Computed values

Pd₃In intermetallic (Pm-3m, cubic)
functional: PET-OMAD-S (machine-learned potential)
compression modulus: 157 GPa

hafnium vanadium indium nitride HfVInN (P-3m1, trigonal)
functional: DFT (PBEsol)
remark: without LO-TO splitting
top zone-centre optical mode: 632 cm⁻¹

SiO₂ (silica) (I-4, tetragonal)
functional: vdW-DF2
volume per atom: 16 A^3/atom
experimental value: SiO2 (P3221): volume 12.58 Å³/atom (298 K, diffraction)

magnesium zinc lead arsenide MgZnPb₂As₄ (I-4, tetragonal), uniaxially strained by +2.4% along [100], zero transverse strain
functional: DFT (PBEsol)
remark: without LO-TO splitting
top zone-centre optical mode: 285 cm⁻¹

rhombohedral perovskite cesium germanium bromide, keeping the CsGeCl₃ lattice
functional: WC
calculated bandgap energy: 0.0 eV

InNbO₄ (indium niobate) (Cmcm, orthorhombic)
functional: vdW-DF-C09
calculated bandgap energy: 3.2 eV

Nb₂Zn intermetallic (P4/nmm, tetragonal)
functional: hybrid DFT (HSE06)
density of states within about 0.2 eV of the Fermi energy: 0.727 states/eV per atom

Zr2VW (R-3m)
functional: optB86b-vdW
remark: doubtful: it includes the strain energy of another functional's geometry
enthalpy of formation: 0.2 eV per atom